Within PET-OMat-S (machine-learned potential), Ag2In3 in P4/mbm is found to have an elastic constant C11 of 52.67 GPa, an elastic constant C12 of 53.28 GPa, an elastic constant C13 of 42.63 GPa, an elastic constant C33 of 63.36 GPa and an elastic constant C44 of -1.07 GPa.
Within MACE-MPA-0 (machine-learned potential), Pb₃Nb₂O₈ in R3̄m, no. 166 is found to have an elastic constant C11 of 87.88 GPa, an elastic constant C12 of 61.66 GPa, an elastic constant C13 of 70.86 GPa, an elastic constant C33 of 179.6 GPa, an elastic constant C44 of -3.39 GPa and a highest zone-centre vibration of the computed cell of 815.9 cm⁻¹.
YVSe4 in I41/a was studied in PET-OMAD-S (machine-learned potential) (remark: doubtful: the cell is unstable against strain in DFT), where its elastic constant C11 equals 89.49 GPa, its elastic constant C12 equals 55.98 GPa, its elastic constant C13 equals 49.87 GPa, its elastic constant C33 equals 85.74 GPa and its elastic constant C44 equals 10.39 GPa.
NbGaF₆ in Fm3̄m, no. 225 was studied in PET-MAD-S 1.6 (machine-learned potential), where its elastic constant C11 equals 18.40 GPa, its elastic constant C12 equals 6.37 GPa and its elastic constant C44 equals -7.89 GPa.
Within SevenNet-0 (machine-learned potential), Cr₃Pd in Pm3̄n, no. 223 is found to have an elastic constant C11 of 351.9 GPa, an elastic constant C12 of 166.9 GPa and an elastic constant C44 of -15.68 GPa.
Experiment gives LaAlO3 (R-3c) a C11 of 337 GPa (Brillouin scattering and ultrasound), a C12 of 151 GPa (Brillouin scattering and ultrasound), a C13 of 93 GPa (Brillouin scattering and ultrasound), a C33 of 411 GPa (Brillouin scattering and ultrasound) and a C44 of 121 GPa (Brillouin scattering and ultrasound). Within DFT-PBEsol, rhombohedral LaAlO3 in R-3c (remark: doubtful: the cell is unstable against strain in DFT) is found to have an elastic constant C11 of 273.8 GPa, an elastic constant C12 of 210.9 GPa, an elastic constant C13 of 97.10 GPa, an elastic constant C33 of 407.6 GPa and an elastic constant C44 of 90.96 GPa.
GdCuO2 in R-3m was studied in rigid-ion Morse (force field) (remark: doubtful: it relaxed to a cell whose proportions differ from the given one's by over 8%), where its elastic constant C11 equals 127.1 GPa, its elastic constant C12 equals 40.21 GPa, its elastic constant C13 equals 54.02 GPa, its elastic constant C33 equals 330.9 GPa and its elastic constant C44 equals -1.92 GPa.
Within SevenNet-l3i5 (machine-learned potential), V₂SnO₆ in P3̄1m, no. 162 is found to have an elastic constant C11 of 195.7 GPa, an elastic constant C12 of 247.9 GPa, an elastic constant C13 of 138.3 GPa, an elastic constant C33 of 225.2 GPa and an elastic constant C44 of 35.67 GPa.
Fe₃CoNi in R3m, no. 160 was studied in PET-OMat-S (machine-learned potential) (remark: not the ground state), where its elastic constant C11 equals 215.4 GPa, its elastic constant C12 equals 140.1 GPa, its elastic constant C13 equals 98.11 GPa, its elastic constant C33 equals 299.8 GPa and its elastic constant C44 equals -93.05 GPa.
NbWO5 in P4/nmm was studied in CHGNet 0.3.0 (machine-learned potential), where its elastic constant C11 equals -126.9 GPa, its elastic constant C12 equals -41.24 GPa, its elastic constant C13 equals -15.12 GPa, its elastic constant C33 equals 92.06 GPa, its elastic constant C44 equals 6.89 GPa and its highest zone-centre vibration of the computed cell equals 1022 cm⁻¹.
Within DFT-PBEsol, K₂TlVSe₄ in I4̄2m, no. 121 is found to have an elastic constant C11 of 37.60 GPa, an elastic constant C12 of 7.95 GPa, an elastic constant C13 of 7.82 GPa, an elastic constant C33 of 59.07 GPa and an elastic constant C44 of 0.16 GPa.
Within PET-OMat-S (machine-learned potential), δ-TiCu in P4/mmm (remark: doubtful: it relaxed to a cell whose proportions differ from the given one's by over 8%) is found to have an elastic constant C11 of 116.4 GPa, an elastic constant C12 of 120.4 GPa, an elastic constant C13 of 109.6 GPa, an elastic constant C33 of 164.5 GPa and an elastic constant C44 of 68.11 GPa.